compound  symmetry  system  theory  remark  result  experiment
ordered KTa0.5Nb0.5O3  #123  point defect H_i^0, relative to the pure elements, supercell of 30 atoms  GGA-PBEsol  doubtful: it includes the strain energy of another functional's geometry  defect formation energy 0.3 eV  -
B2 NiAl  Pm-3m  (110) surface, 10.2 Å film  GGA-PBE  -  surface energy 1.6 J/m2  -
ordered In0.8Al0.2P0.8Sb0.2 (100) surface  #82  18.7 Å thick layer  PBE0@PBE  -  computed smallest direct gap 2.356 eV  -
MgScAlO4  R3m  Cd substituting for Al, 1 in 4  GGA-PBE  -  lattice constant a 3.325 Å; lattice constant c 25.22 Å; mean distance from the doped site to its 5 nearest neighbours 2.132 Å; change in volume per atom 4.223 %  -
Ti3CN2  #164  point defect Se_N, substituted fraction x = 1/8  WC  doubtful: the average over energy may be far from the value at the Fermi level itself, and can even change the other way  density of states within about 0.4 eV of the Fermi level 0.372 states/eV per atom  -
ZrGa2-type TiAl2 (100) surface  -  5.9 Å thick layer  GGA-PBEsol  -  mean distance to the nearest neighbour 2.739 Å; distance between the film's outermost nuclei 4.074 Å; shortest distance between two atoms 2.713 Å  -
ZrSnTe4  #156  -  GGA-PBE  -  density of states within about 0.4 eV of the Fermi level 0.430 states/eV per atom  -
B2 CoTi (110) surface  #221  10.5 Å thick layer  r²SCAN  doubtful  work function 4.2 eV  -
Yb4S3O  #221  -  WC  doubtful: it includes the strain energy of another functional's geometry  energy of mixing from YbO and YbS in the Fm-3m structure 154.7 meV/atom  -
matlockite-type SrFCl (100) surface  #129  10.4 Å thick layer  HSE06@PBE  -  electron affinity 1.2 eV  -
zinc-blende InSb  F-43m  -  GGA-PBEsol  -  volume 34 Å³/atom  volume = 33.85 Å³/atom (diffraction)
HfZr2MoB8  Pmmm  neutral B vacancy (site 1 of 2), 24-atom cell  GGA-PBEsol  -  density of states within about 0.4 eV of the Fermi level 0.189 states/eV per atom  -
Na2Se  -  (110) film, about 10 Å thick, with Ag for the outermost Na  GGA-PBEsol  -  electron affinity 5.1 eV  -
ScBC  -  (11-20)-cut slab, t ≈ 7 Å, outermost Sc atoms replaced with Hf  HSE  doubtful: this k-mesh is coarse for a metal  work function 4.0 eV  -
Ba2CaPbNb4O12  #69  -  r²SCAN  -  lattice constant a 8.134 Å; lattice constant b 8.134 Å; lattice constant c 16.23 Å  -
BePdF6  #148  point defect Cu_Pd, substituted fraction x = 1/4  LAK  -  net spin moment of the cell 2.993 μB; largest spin moment on one atom 1.194 μB  -